DFT results

[GGA-PBE] ordered Cs0.5Rb0.5Cl0.75Br0.25 (Pmm2), neutral native Rb interstitial (Rb_{i}), in-plane biaxial strain of +0.8%, (100)-oriented ({110} in the tetragonal setting), supercell size 32 atoms: largest shift of a host atom = 1.760 Å
[GGA-PBEsol] BaSi(100) (Cmcm), 5.0 Å thick layer: surface energy = 0.75 J/m²
[GGA-PBE] MgSiP2 (R-3m): calculated band gap = 0.00 eV [experiment: MgSiP2 (chalcopyrite, I-42d): band gap 2.03 eV (298 K, pseudodirect, E perpendicular to c, photoconductivity)]
[r²SCAN] ordered Ga0.5Al0.5P (P-4m2): shear modulus (Hill average) = 54.37 GPa, Young's modulus (Hill average) = 135.6 GPa, elastic constant C11 = 171.7 GPa, elastic constant C12 = 31.89 GPa, elastic constant C13 = 63.89 GPa, elastic constant C33 = 139.5 GPa
[r2SCAN+D3(BJ)] ZrSnS2Se2 (P2/m), Bi-for-Se substitution (Bi_{Se}), site fraction 1/8: lattice constant a = 5.954 Å, lattice constant b = 3.717 Å, lattice constant c = 6.776 Å, mean distance from the doped site to its 3 nearest neighbours = 3.066 Å, change in volume per atom = 0.803 %
[PW91] PtAu (P4/mmm) (remark: doubtful): density of states within about 0.4 eV of the Fermi level = 0.797 states/eV per atom
[PET-MAD-S 1.6 (machine-learned potential)] ordered InSb0.5As0.5 (P-4m2): highest zone-centre vibration of the computed cell = 198.4 cm⁻¹, energy of mixing from InAs and InSb in the F-43m structure = 24.91 meV/atom
[GGA-PBEsol] Fe3Ni(010) (Cmmm), 5.8 Å thick layer: surface energy = 2.63 J/m²
[LDA] CsKH2F4 (I422): volume = 14.8 Å³ per atom
[HSE06] ordered Zn0.5Hg0.5Se0.5Te0.5(11-20) (R3m), 8.8 Å thick layer: calculated band gap = 1.76 eV
[r²SCAN] Pt2Al3 (P-3m1), neutral Al vacancy (V_{Al}) (11-fold site), -0.8% biaxial strain in the (0001) plane, 45-atom supercell: density of states within about 0.4 eV of the Fermi level = 0.214 states/eV per atom
[PBE+D3(BJ)+SOC] LiCuBr2 (P-4m2), sheet, 1 layer: electron affinity = 3.03 eV
[HSE06@PBE] BiSbSeTe2 (R3m), sheet, 2 layers: calculated smallest direct gap = 0.736 eV
[LDA] ordered Sn0.5Ge0.5O (P4/nmm), neutral H interstitial (H_{i}), -0.75% biaxial strain in the (001) plane, 32-atom supercell: calculated widest gap near the Fermi level = 0.828 eV, calculated gap between filled and empty levels = 0.000 eV
[MACE-MPA-0 (machine-learned potential)] hexagonal MoTe2 (remark: doubtful: it includes the strain energy of another functional's geometry): formation energy = -0.30 eV per atom [experiment: MoTe2 (P21/m): formation enthalpy -84 kJ/mol (powder, 298.15 K, quoted from O'Hare and Hope)]
[r²SCAN] ordered Sn0.25Si0.75 (Pmn21): volume = 23.3 Å³ per atom